DFT results

When PbMgF6 (Fm-3m) is calculated with MS0, the ΔEf is -2.49 eV per atom.

When Bi4SnSe7 (P-3m1) is calculated with DFT-LDA (remark: doubtful: it includes the strain energy of another functional's geometry), the ΔEf is -0.36 eV per atom.

We ran HSE on Al3NP2 (Imm2) (at 10 gigapascals) and found that its theoretical minimum vertical band gap is 0.763 eV.

We ran PBEsol+SOC on Na2CrSnI6 (R3) and found that its N(E) within ~0.2 eV of EF is 0.341 states/eV per atom, its max. atomic spin moment ms is 3.600 μ_B and its maximum magnitude of the site-projected orbital moment is 0.047 μ_B.

When Cu2HOCl (P4mm) is calculated with r²SCAN+D3(BJ) (remark: doubtful), the hole conductivity effective mass (directional harmonic mean) is 3.309 m_e.

We ran HSE on Ti4Ag (I4/mmm) (strained +3% in shear between [100] and [001]) and found that its theoretical E_gap is 0.00 eV.

When BiCd2ScO6 (R3) is calculated with r²SCAN+D3(BJ)-ATM, the average volume per atom is 12.9 Å3/atom.

When SnHgK2SSe3 (Cm) is calculated with GGA-PBEsol, the average volume per atom is 30.3 Å3/atom.

When NiAuIn2 (R3m) (on the lattice of NiAuAg2) is calculated with GGA-PBEsol (remark: doubtful), the N(E) within ~0.2 eV of EF is 0.502 states/eV per atom and the mean carrier speed at the Fermi energy is 5.485 10⁵ m/s.

We ran PET-OMAD-S (machine-learned potential) on Hg2SeTe (P3m1) (+2.25% uniaxial strain along [1-100]) and found that its energy difference ΔE with respect to the unstrained lattice is 1.735 meV/atom and its uniaxial normal stress (compression negative) is 0.789 GPa.

We ran AM05 on gamma′-tetracobalt nitride ((111) biaxial strain, ε = -3%) and found that its average volume per atom is 9.6 Å3/atom.

We ran MACE-MPA-0 (machine-learned potential) on BaSrAg2Ga6 (Amm2) and found that its Voigt–Reuss–Hill shear modulus is 21.76 GPa, its Young's modulus (Voigt–Reuss–Hill average) is 56.09 GPa, its ω_max(Γ) of the simulation cell is 171.6 cm⁻¹, its excess enthalpy over a mechanical mixture of I4mm BaAgGa3 and I4mm SrAgGa3 is 1.993 meV/atom, its ν_VRH is 0.289 and its longitudinal wave velocity of the polycrystalline aggregate is 3.430 km s⁻¹.

We ran GGA-PBEsol on Hf3In (Pm-3n) (at 6 GPa) and found that its average volume per atom is 20.0 Å3/atom.

When ZrHfCa2Sb4 (P2/m) is calculated with GGA-PBEsol, the N(E) within ~0.4 eV of EF is 0.274 states/eV per atom, the Voigt–Reuss–Hill shear modulus is 31.71 GPa, the Young's modulus (Voigt–Reuss–Hill average) is 80.99 GPa, the ν_VRH is 0.277, the longitudinal wave velocity of the polycrystalline aggregate is 3.996 km s⁻¹ and the polycrystalline shear wave velocity is 2.219 km s⁻¹.

When Pd2RbCs3Te4 (C2) (at 1 gigapascals) is calculated with SevenNet-l3i5 (machine-learned potential), the average volume per atom is 37.3 Å3/atom.

We ran DFT-LDA on NiPtGe2Si2 (R-3m) ([0001] axis strained by +2.4%, remaining dimensions unchanged) and found that its N(E) within ~0.2 eV of EF is 0.352 states/eV per atom.

When Ti4N (Pm-3m) (at the lattice parameters of Zr4N) is calculated with r²SCAN, the net magnetization is 0.23 Bohr magnetons per atom.

We ran GGA-PBEsol on In2Cu (Fm-3m) (remark: doubtful: differences from other cells or methods may come from unequal k-meshes, smearings or other settings) and found that its average linear thermal expansion coefficient at 300 K is 19.22 ppm/K and its Grüneisen coefficient at a temperature of 300 K is 2.021.

When Al2Li2Se3Te (C2) is calculated with r²SCAN, the mean distance between the lithium site and the 4 closest atoms is 2.621 Å.

In the lab, Fe3Ge (Fm-3m) shows a saturation moment per atom of 1.323 μB (saturation magnetisation). We ran HSE on D03 Fe3Ge and found that its net magnetization is 2.15 Bohr magnetons per atom.

We ran PET-OMat-S (machine-learned potential) on SnHf2N (R3m) and found that its Voigt–Reuss–Hill shear modulus is 77.24 GPa, its Young's modulus (Voigt–Reuss–Hill average) is 198.1 GPa, its elastic tensor component C11 is 244.0 GPa, its elastic tensor component C12 is 97.83 GPa, its elastic tensor component C13 is 107.1 GPa and its elastic tensor component C33 is 253.5 GPa.

When InBiS2 (R3m) is calculated with GGA-PBEsol, the θD from the mean sound velocity is 174.3 K.

We ran MS-B86bl on Y2CN2O2 (P-3m1) and found that its theoretical minimum vertical band gap is 4.457 eV.

When Mo3TaTi2 (Cmmm) is calculated with OFR2, the ΔEf is -0.07 eV per atom.

We ran PET-OMat-S (machine-learned potential) on Ga2MgGeN4 (I-42m) (under uniaxial strain of -1.5% in the [001] direction) and found that its lowest zone-center optical phonon frequency (negative if imaginary) is 197.1 cm⁻¹.

We ran r²SCAN on GaCd2LiS4 (I-42m) ((001) biaxial strain, ε = -3%) (remark: without LO-TO splitting) and found that its highest optical phonon frequency at Γ is 369 cm⁻¹.

We ran DFT-LDA on AlMgTlCl6 (P312) and found that its ΔEf is -1.71 eV per atom.

We ran GGA-PBEsol on FeCr3Mo2 (R-3m) and found that its elastic tensor component C33 is 449.7 GPa, its elastic tensor component C44 is 73.52 GPa, its ν_VRH is 0.353, its longitudinal wave velocity of the polycrystalline aggregate is 6.740 km s⁻¹, its polycrystalline shear wave velocity is 3.210 km s⁻¹ and its θD from the mean sound velocity is 464.4 K.

When Mo3S3SeTe2 (Cm) is calculated with HSE06+D3(BJ), the conduction-band effective mass is 0.73 m_e.

We ran HSE12s on ZnY2Si2 (Immm) and found that its N(E) within ~0.2 eV of EF is 0.555 states/eV per atom.

We ran HSE06+D3 on ZrTeHBr (R3m) (at the lattice parameters of ZrTeHI) and found that its theoretical E_gap is 2.19 eV.

We ran MACE-MPA-0 (machine-learned potential) on SrRuTeO6 (P312) (at 5 GPa) and found that its lowest zone-center optical phonon frequency (negative if imaginary) is 128.9 cm⁻¹.